DFT results

Q: What does vdW-DF3-opt1 give for Y2IrIn (P4/mmm) (remark: doubtful: it includes the strain energy of another functional's geometry)?
A: The energy of formation is -0.71 eV per atom.

Task: estimate the DFT-LDA result for B substituting for Ge in hexagonal-diamond Ge (P63/mmc) (1 in 48) (remark: doubtful: it includes the strain energy of another functional's geometry).
Answer: substitution energy 0.79 eV

Task: estimate the r2SCAN meta-GGA result for Mg3Pt12Ge (P4/mmm).
Answer: lattice constant a 3.920 Å and lattice constant c 15.77 Å

Q: What does HSE06+D3(BJ) give for a N substitutional on S (N$_\text{S}$) (site 1 of 6) in TaMoS$_{3}$Te (Pm) (sublattice concentration 1/12)?
A: The substitution energy is 2.62 eV.

Q: What does PET-OMat-S (machine-learned potential) give for a neutral B vacancy defect (Vac$_\text{B}$) in Mn$_{3}$B$_{2}$ (P4/mbm) (in the manganese-rich limit, using a cell of 40 atoms)?
A: The defect formation energy is 0.66 eV.

In experiments on EuAu5 (P6/mmm), a = 5.576, c = 4.575 Å (diffraction).
Q: What does GGA-PBEsol give for EuAu$_{5}$ (P6/mmm)?
A: The lattice constant a is 5.526 Å and the lattice constant c is 4.617 Å.

Q: What does PET-MAD-S 1.6 (machine-learned potential) give for ScCu$_{3}$Ag$_{2}$ (R3m)?
A: The energy of formation is -0.15 eV per atom.

Q: What does PET-OMAD-S (machine-learned potential) give for Zr$_{2}$TaGe$_{2}$ (P4/mbm) (remark: without LO-TO splitting)?
A: The top optical phonon is 274 cm⁻¹.